Formula  Symmetry  System  Theory  Remark  Result  observed
tetragonal Mg2Zr2Mn  I4/mmm, No. 139  -3% [110] uniaxial strain  r2SCAN meta-GGA  doubtful: two programs disagree under PBEsol  lattice constant c 20.88 Å  -
CuGePSe  R3m  +0.75% biaxial strain in the (10-10) plane  r2SCAN meta-GGA  -  lattice constant c 19.20 Å; density 4.987 g/cm³; mean distance to the nearest neighbour 2.286 Å; shortest distance from Ge to its first shell of neighbours 2.367 Å; longest distance from Ge to its first shell of neighbours 2.427 Å; strain normal to the (10-10) plane -0.725 %  -
tetragonal CaTiO3  -  +0.8% [100] uniaxial strain  HSE06 hybrid DFT  -  lattice constant c 7.739 Å; density 4.034 g/cm³; mean distance to the nearest neighbour 2.039 Å; shortest distance from Ca to its first shell of neighbours 2.438 Å; longest distance from Ca to its first shell of neighbours 2.702 Å; mean transverse strain -0.188 %  unstrained CaTiO3 (Pnma): density 4.02 g/cm³ (ceramic, fired body); unstrained CaTiO3 (tetragonal I4/mcm): a = 5.498, c = 7.783 Å (high-temperature phase, above 1498 K transition)
hexagonal Sr2NiPd  P6_3/mmc, No. 194  -  r2SCAN meta-GGA  doubtful: two programs disagree under PBEsol  lattice constant c 15.90 Å  -
NaAg2AlCl6  R3  +1.6% biaxial strain in the (10-10) plane  r2SCAN meta-GGA  -  lattice constant c 17.60 Å; density 3.521 g/cm³; mean distance to the nearest neighbour 2.432 Å; shortest distance from Ag to its first shell of neighbours 2.604 Å; longest distance from Ag to its first shell of neighbours 3.043 Å; strain normal to the (10-10) plane -1.563 %  -
rutile WO2  P42/mnm  +1% biaxial strain in the (100) plane  r2SCAN meta-GGA  -  lattice constant c 2.713 Å; density 10.68 g/cm³; mean distance to the nearest neighbour 1.972 Å; shortest distance from W to its first shell of neighbours 1.972 Å; longest distance from W to its first shell of neighbours 2.057 Å; strain normal to the (100) plane -1.145 %  unstrained WO2 (P21/c): density 11 g/cm³
HfW3C2N2  R-3m  -  DFT (PBEsol)  doubtful  lattice constant c 30.10 Å  -
Ir3CuAl3  R3m  -2.4% biaxial strain in the (10-10) plane  r2SCAN meta-GGA  -  lattice constant c 43.24 Å; density 12.53 g/cm³; mean distance to the nearest neighbour 2.542 Å; shortest distance from Al to its first shell of neighbours 2.492 Å; longest distance from Al to its first shell of neighbours 2.797 Å; strain normal to the (10-10) plane 1.691 %  -
rhombohedral Pb4SSe2Te  R3m, No. 160  -  r2SCAN meta-GGA  doubtful  lattice constant c 43.03 Å  -
L11 PtCu  R-3m, No. 166  -1.5% [11-20] uniaxial strain  r2SCAN meta-GGA  -  lattice constant c 12.86 Å; density 15.82 g/cm³; mean distance to the nearest neighbour 2.651 Å; shortest distance from Cu to its first shell of neighbours 2.651 Å; longest distance from Cu to its first shell of neighbours 2.717 Å; mean transverse strain 0.466 %  unstrained PtCu (hongshiite, R-3m): density 15.63 g/cm³; unstrained PtCu (L1_1 (rhombohedral, ordered), R-3m): a = 2.7, c = 12.9 Å
trigonal Co2AlSn2  P-3m1, No. 164  +1% biaxial strain parallel to (10-10)  r2SCAN meta-GGA  -  lattice constant c 5.280 Å; density 7.930 g/cm³; mean distance to the nearest neighbour 2.532 Å; shortest distance from Sn to its first shell of neighbours 2.557 Å; longest distance from Sn to its first shell of neighbours 3.010 Å; strain normal to the (10-10) plane -0.773 %  -
V6Ga2C  I4/mmm  +0.75% biaxial strain in the (100) plane  r2SCAN meta-GGA  -  lattice constant c 6.994 Å; density 6.625 g/cm³; mean distance to the nearest neighbour 2.155 Å; shortest distance from C to its first shell of neighbours 1.976 Å; longest distance from C to its first shell of neighbours 2.034 Å  -
trigonal Hg5ZnS2Te4  P3m1, No. 156  -  DFT (PBEsol)  doubtful  lattice constant c 21.61 Å  -
rhombohedral HfV2C2  R-3m, No. 166  -3% [11-20] uniaxial strain  r2SCAN meta-GGA  -  lattice constant c 21.70 Å; density 8.887 g/cm³; mean distance to the nearest neighbour 2.065 Å; shortest distance from V to its first shell of neighbours 2.014 Å; longest distance from V to its first shell of neighbours 2.048 Å; mean transverse strain 0.620 %  -
tetragonal Ir2AgZn5  I4/mmm, No. 139  -1% [100] uniaxial strain  r2SCAN meta-GGA  -  lattice constant c 7.450 Å; density 12.14 g/cm³; mean distance to the nearest neighbour 2.689 Å; shortest distance from Ir to its first shell of neighbours 2.689 Å; longest distance from Ir to its first shell of neighbours 2.756 Å; mean transverse strain 0.321 %  -
anti-Ruddlesden–Popper Ca4As2O  I4/mmm  +1.5% biaxial strain in the (100) plane  HSE06 hybrid DFT  -  lattice constant c 15.66 Å; density 3.317 g/cm³; mean distance to the nearest neighbour 2.600 Å; shortest distance from O to its first shell of neighbours 2.260 Å; longest distance from O to its first shell of neighbours 2.307 Å; strain normal to the (100) plane -0.568 %  unstrained Ca4As2O (I4/mmm): c = 15.449 Å
tetragonal CrCo2PdN  P4/mmm, No. 123  +0.8% [001] uniaxial strain  r2SCAN meta-GGA  doubtful: two programs disagree under PBEsol  lattice constant c 3.966 Å; shortest distance from Cr to its first shell of neighbours 1.983 Å; longest distance from Cr to its first shell of neighbours 1.983 Å  -
tetragonal MgCd4O5  I4/m, No. 87  +2% [100] uniaxial strain  HSE06 hybrid DFT  -  lattice constant c 4.605 Å; density 7.325 g/cm³; mean distance to the nearest neighbour 2.231 Å; shortest distance from Mg to its first shell of neighbours 2.152 Å; longest distance from Mg to its first shell of neighbours 2.302 Å; mean transverse strain -0.634 %  -
tetragonal MoRu2Ni  P4/mmm, No. 123  -0.8% [100] uniaxial strain  r2SCAN meta-GGA  -  lattice constant c 3.668 Å; density 11.20 g/cm³; mean distance to the nearest neighbour 2.634 Å; shortest distance from Mo to its first shell of neighbours 2.634 Å; longest distance from Mo to its first shell of neighbours 2.686 Å; mean transverse strain 0.254 %  -
ScSbSeTe2  R3m  -  r²SCAN+D3(BJ)  doubtful: two programs disagree under rVV10  lattice constant c 59.59 Å  -
trigonal BeZn2Se2Te  P3m1, No. 156  +2.25% biaxial strain parallel to (10-10)  HSE06 hybrid DFT  -  lattice constant c 20.14 Å; density 4.995 g/cm³; mean distance to the nearest neighbour 2.406 Å; shortest distance from Te to its first shell of neighbours 2.454 Å; longest distance from Te to its first shell of neighbours 2.684 Å; strain normal to the (10-10) plane -1.529 %  -
D019 WCo3  P6_3/mmc, No. 194  +1.6% biaxial strain parallel to (10-10)  DFT (PBEsol)  -  lattice constant c 4.109 Å; density 13.15 g/cm³; mean distance to the nearest neighbour 2.461 Å; shortest distance from Co to its first shell of neighbours 2.445 Å; longest distance from Co to its first shell of neighbours 2.643 Å; strain normal to the (10-10) plane -1.087 %  unstrained WCo3 (P63/mmc): a = 5.12, c = 4.116 Å (quoted from experiment)
Sc4CoCu2Ga  R-3m  +1.2% biaxial strain in the (10-10) plane  r2SCAN meta-GGA  -  lattice constant c 22.63 Å; density 5.294 g/cm³; mean distance to the nearest neighbour 2.728 Å; shortest distance from Ga to its first shell of neighbours 2.844 Å; longest distance from Ga to its first shell of neighbours 3.240 Å; strain normal to the (10-10) plane -1.000 %  -
hexagonal TaC  P-62m, No. 189  -3% biaxial strain parallel to (10-10)  r2SCAN meta-GGA  -  lattice constant c 2.911 Å; density 13.41 g/cm³; mean distance to the nearest neighbour 2.140 Å; shortest distance from C to its first shell of neighbours 2.117 Å; longest distance from C to its first shell of neighbours 2.216 Å; strain normal to the (10-10) plane 4.323 %  unstrained TaC (NaCl type, Fm-3m): density 14.5 g/cm³ (X-ray density)